Computed values

Calculations on B2 ScAg (at a pressure of 2.5 GPa) with PBEsol yield an electron-phonon resistivity at 300 K of 21.2 μΩ-cm. With PET-OMAD-S (machine-learned potential), we obtain for NaZnSb (P4/nmm) (+2% biaxial strain in the (001) plane) an E(ε) − E(0) of 4.017 meV/atom and an average of the two in-plane principal stresses (tension taken as positive) of 1.300 GPa. Calculations on cubic Nb3In (No. 223) with MS2 yield a volume per atom of 18.4 A^3/atom. As measured, Nb3In (Pm-3n) has a volume of 18.64 Å³/atom (diffraction). With PBEsol, we obtain for rhombohedral ordered InP0.5Sb0.5 (No. 160) an elastic stiffness coefficient c33 of 98.66 GPa, an elastic stiffness coefficient c44 of 21.22 GPa, a Poisson's ratio ν_H in the Hill approximation of 0.300, a theoretical Vickers hardness (H_v, empirical model) of 3.590 GPa, a longitudinal sound speed in the polycrystalline material of 3.954 km s⁻¹ and a polycrystalline shear wave velocity of 2.114 km s⁻¹. With PBE+D2, we obtain for w-boron nitride (No. 186) ((11-20) biaxial strain, ε_∥ = +1.6%, ε_⊥ = 0) a harmonic mean of the directional hole effective masses of 0.691 m0. With PET-MAD-S 1.6+D3(BJ) (machine-learned potential), we obtain for trigonal ordered Mg0.5Zn0.5Se (No. 156) (biaxial ε_∥ = +1%, (0001) plane) a direction-averaged lattice contribution to the thermal conductivity at 300 K of 14.68 W/mK, a κ_ph(300 K) perpendicular to the c axis of 15.41 W/mK, a lattice thermal conductivity parallel to c (300 K) of 13.23 W/mK and a mean phonon thermal conductivity κ_ph at 300 K, excluding phonon-isotope scattering of 15.77 W/mK. Calculations on rhombohedral TiNbC2 (No. 166) with MS2 (remark: doubtful: it includes the strain energy of another functional's geometry) yield an E_form of -0.77 eV per atom. With revTPSS, we obtain for trigonal HgAs2O6 (No. 162) a volume per atom of 11.8 A^3/atom. Experimentally, it has a volume of 11.28 Å³/atom (293 K, diffraction). Calculations on rhombohedral ordered Sc0.5In0.5N (No. 160) with PET-OMat-S (machine-learned potential) yield a bulk modulus B of 127 GPa. With PBEsol, we obtain for C15 ZrZn2 (No. 227) (under uniaxial strain of -3% in the [001] direction, other dimensions fixed) (remark: doubtful: the k-mesh, or the interpolation on it, may be too coarse) an e-ph coupling constant of 0.735. Calculations on VZr2N3 (I4/mmm) with MACE-MPA-0 (machine-learned potential) (remark: not the ground state) yield a lowest Γ-point phonon frequency excluding acoustic modes (imaginary reported as negative) of 112.9 cm-1. Calculations on rhombohedral strontium nitride iodide (No. 166) with PET-OMAD-S (machine-learned potential) yield a bulk modulus B of 44 GPa. With PBEsol, we obtain for trigonal Al3AsSb2 (No. 156) (uniaxially strained by -1.5% along [0001]) a volume per atom of 26.9 A^3/atom. With PET-OMAD-S (machine-learned potential), we obtain for chalcopyrite AgInS2 (I-42d) a bulk modulus B of 61 GPa. As measured, it has a bulk modulus of 54.1 GPa (chalcopyrite). With mBJ, we obtain for In3P2Sb (I-4m2) a harmonic mean of the directional hole effective masses of 0.170 m0. With PBEsol, we obtain for monoclinic LaNbSe4 (No. 15) a volume per atom of 25.7 A^3/atom.